First-principles data

Q: What does PBEsol give for NbRhGe in F-43m (+1.5% uniaxial deformation along [110], cell otherwise fixed)?
A: The strain energy is 3.282 meV atom⁻¹ and the uniaxial stress σ (positive in tension) is 4.420 GPa.

Task: estimate the r²SCAN+D3(BJ) result for Mg5S4Te in I-4m2.
Answer: total (electronic + ionic) dielectric constant 6.6

Task: estimate the HSE06 result for Hf2ZrAgN in P4/mmm.
Answer: computed bandgap 0.00 eV

Task: estimate the CHGNet 0.3.0+D3(BJ) (machine-learned potential) result for Ag5BrI4 in I4/mmm (-1% (110) biaxial strain).
Answer: strain energy 0.701 meV atom⁻¹ and mean in-plane stress σ∥ (positive = tensile) -0.444 GPa

Q: What does PBEsol give for B3GaP4 in P3m1?
A: The volume per atom is 13.4 Å³ per atom.

Task: estimate the HISS result for Ba4GeP in P4/mmm (shear strain of +3.6% between the [110] and [001] directions).
Answer: mean density of states in a window of roughly ±0.2 eV centred on EF 0.545 states/eV per atom, strain energy 1.411 meV atom⁻¹ and τ 0.313 GPa

Task: estimate the r²SCAN-L result for Nb3Au2 in I4/mmm.
Answer: volume per atom 17.9 Å³ per atom
Experiment gives it a volume of 17.34 Å³/atom (diffraction).

Task: estimate the PBEsol result for MgZnS2 in I-42d.
Answer: volume per atom 20.8 Å³ per atom

Task: estimate the HSE06 result for Li3BN2 in P4_2/mnm (remark: without LO-TO splitting).
Answer: highest Γ-point phonon frequency 1733 cm^-1

Task: estimate the r2SCAN result for Ba2AsI in R3m.
Answer: computed Eg (direct) 1.658 eV

Q: What does LAK give for ReAlGe in P4/nmm (remark: doubtful)?
A: The directionally averaged hole effective mass (harmonic mean) is 0.246 m0.

Task: estimate the PET-MAD-S 1.6 (machine-learned potential) result for MgZnO2 in P4/mmm (+3% uniaxial deformation along [110], cell otherwise fixed).
Answer: strain energy 6.520 meV atom⁻¹ and uniaxial stress σ (positive in tension) 6.851 GPa